[SevenNet-l3i5 (machine-learned potential)] orthorhombic Ge1 O4 Te1 (Cmmm): V/N = 12.1 A^3/atom
[r²SCAN] orthorhombic Al2 La1 Lu1 O6 (Imm2): calculated smallest valence-to-conduction band gap at the same k-point = 5.018 eV
[PBEsol+D3] trigonal C6 Pb1 Sn5 (P3m1) (remark: doubtful: it includes the strain energy of another functional's geometry): formation energy per atom = 0.92 eV atom⁻¹
[r²SCAN] Hf3CN2 (P21/m), -2% biaxial strain in the (001) plane: unit-cell edge length a = 5.471 Å, unit-cell parameter b = 3.157 Å, unit cell dimension c = 7.990 Å, theoretical density = 13.85 g/cc, ⟨d_NN⟩ = 2.236 Å, shortest center-to-vertex distance in the C coordination polyhedron = 2.226 Å
[MACE-MPA-0 (machine-learned potential)] TiNb3Li4 (Im-3m), -2% biaxial strain in the (111) plane: V/N = 14.4 A^3/atom
[GGA-PBEsol] orthorhombic Mo1 O9 W2 (Cmmm), +2% strain applied along the [010] axis (remark: doubtful: the gap is so narrow that the bands may be inverted): electron effective mass = 0.22 m0
[DFT-LDA] rhombohedral antimony(III) sulfide (R-3m): V/N = 22.7 A^3/atom [experiment: Sb2S3 (Pnma): volume 24.37 Å³/atom (diffraction)]
[GGA-PBEsol] monoclinic ordered PbS0.5Se0.5 (C2/m) (remark: doubtful: it includes the strain energy of another functional's geometry): relative energy vs. C2/m ordering = -2.083 meV per atom
[GGA-PBE] cubic Au1 Li3 O1 (Pm-3m): bulk modulus B_0 = 52 GPa
[SCAN] hexagonal antimony (P6_3/mmc) (remark: doubtful): density of electronic states g(E) within roughly 0.2 eV on either side of the Fermi level = 0.444 states/eV per atom
[PBE+D3(BJ)] rhombohedral ordered GaSe0.5S0.5 (R3m): formation energy per atom = -0.64 eV atom⁻¹
[WC] monoclinic Fe7 Ni1 (C2/m): density of electronic states g(E) within roughly 0.2 eV on either side of the Fermi level = 1.083 states/eV per atom, spin polarisation near the Fermi level = 11.01 %, largest local magnetic moment (spin contribution) = 2.115 μB